Computed values

HSEsol run on SnHgS2 in R3m, sheet, 1 layer (remark: doubtful) finished: electron affinity = 6.16 eV
HSE06 run on HLi in Fm-3m, #225, (110) face, 14.1 Å slab finished: electron affinity = 1.01 eV
HSE06@PBE run on skippenite (Bi2Se2Te) in R-3m, #166, nanosheet, 2-layer finished: electron affinity = 4.58 eV
PBE run on BaHfS3 in P3m1, (11-20) surface, 6.7 Å film finished: electron affinity = 3.35 eV
PBEsol run on Al2NP in R3m, #160, (11-20) face, 6.9 Å slab finished: electron affinity = 3.95 eV
HSE06@PBE run on AlAs, (110) film, about 14 Å thick, with Sb for the outermost As finished: electron affinity = 4.21 eV
PBEsol run on AsIn3P2 in Imm2, #44, (100) face, 4.2 Å slab finished: electron affinity = 3.65 eV
PBEsol run on O5Ta2 in Cmmm, #65, (010) face, 13.0 Å slab finished: electron affinity = 4.72 eV; vs experiment: O5Ta2 (phase not stated): electron affinity 3.3 eV
rVV10 run on W2MoS4Se2 in Cm, sheet, 2 layers (remark: doubtful) finished: electron affinity = 4.55 eV
HSE06@PBE run on 1T-S2Sn, nanosheet, 3-layer finished: electron affinity = 4.98 eV; vs experiment: S2Sn (P-3m1): electron affinity 4.2 eV
PBE0@PBE run on InSe, substitutional Ga impurity at the In site in a sheet, substituted fraction x = 1/16 finished: electron affinity = 3.12 eV
PBE0@PBE run on Bi2InSbTe6, neutral Te vacancy (next to 1 Bi and 2 Sb) in a sheet, cell size N_atoms = 20 (remark: doubtful) finished: electron affinity = 3.99 eV
PBE run on zinc-blende GaAs in F-43m, (110) surface, 10.2 Å film finished: electron affinity = 4.07 eV; vs experiment: electron affinity 4.07 eV (single crystal, (110) face, photoelectric threshold minus gap)
HSE06@PBE run on GeO2, (001) surface slab, film thickness ~7 Å finished: electron affinity = 6.49 eV
HSE06@PBE run on rock-salt ClRb in Fm-3m, #225, (001) face, 10.0 Å slab finished: electron affinity = 1.03 eV; vs experiment: ClRb (Fm-3m): electron affinity 0.5 eV (film, photoelectric yield with synchrotron radiation)
rSCAN run on BiIn2Sb, (11-20) surface slab, thickness ≈ 7 Å, indexed as {110} in the underlying cubic cell, As substituted for the outermost Bi finished: electron affinity = 4.43 eV
PBE+D3(BJ) run on 3R-MoSSe in R3m, #160, nanosheet, 2-layer (remark: doubtful) finished: electron affinity = 4.91 eV
vdW-DF2 run on hexagonal La2O3, (0001) face, 18.6 Å slab finished: electron affinity = 2.02 eV; vs experiment: La2O3 (P-3m1): electron affinity 1.9 eV
PBEsol+D3 run on Hg2SSe in P3m1, #156, (11-20) face, 8.7 Å slab finished: electron affinity = 4.58 eV
PBE+D3 run on GaN, (10-10) face, 5.6 Å slab finished: electron affinity = 3.72 eV; vs experiment: electron affinity 4.06 eV ((10-10) face, scanning tunnelling spectroscopy in vacuum)
HSE06 run on CdHgTe2 in P3m1, #156, (11-20) face, 4.6 Å slab finished: electron affinity = 3.26 eV
r2SCAN run on MgO4Pb3 in I4mm, #107, nanosheet, 2-layer (remark: doubtful) finished: electron affinity = 1.67 eV
PBEsol run on HfSSe, nanosheet finished: electron affinity = 5.11 eV
PBEsol+D3(BJ) run on Sb2S3 in C2/m, sheet, 1 layer finished: electron affinity = 4.71 eV
PBE run on AlGaP2 in P3m1, #156, (11-20) face, 3.9 Å slab finished: electron affinity = 3.78 eV
LDA run on alpha-O4SiTh, (110) face, 5.0 Å slab finished: electron affinity = 3.38 eV
SCAN run on o-HfO2 in Pca2_1, #29, (100) face, 10.4 Å slab finished: electron affinity = 2.86 eV; vs experiment: HfO2 (phase not stated): electron affinity 2.5 eV
PBE+D3(BJ) run on In4Se3S in Pm, sheet, 2 layers (remark: doubtful) finished: electron affinity = 4.56 eV
WC run on BGaP2 in P3m1, #156, (11-20) face, 3.5 Å slab finished: electron affinity = 4.27 eV
LDA run on S2Se4Sn3 in C2/m, #12, nanosheet, 2-layer finished: electron affinity = 5.42 eV
r2SCAN run on BiSbTe3, nanosheet finished: electron affinity = 4.15 eV
PBE run on CuPt-ordered GaAlAs2 in R3m, (11-20) surface, 6.0 Å film finished: electron affinity = 4.92 eV